Calculated properties

| Crystal | Space group | System | Functional | Result | experiment |
|---|---|---|---|---|---|
| cubic SrTiO3 | Pm-3m, no. 221 | -0.5% biaxial strain in the (001) plane | rigid-ion Morse (force field) | volume 12.0 Å³ per atom | unstrained SrTiO3 (Pm-3m): volume = 11.85 Å³/atom (diffraction) |
| Pb2ZrSiO6 | Amm2, no. 38 | - | HSE06@PBE | calculated band gap 3.28 eV | - |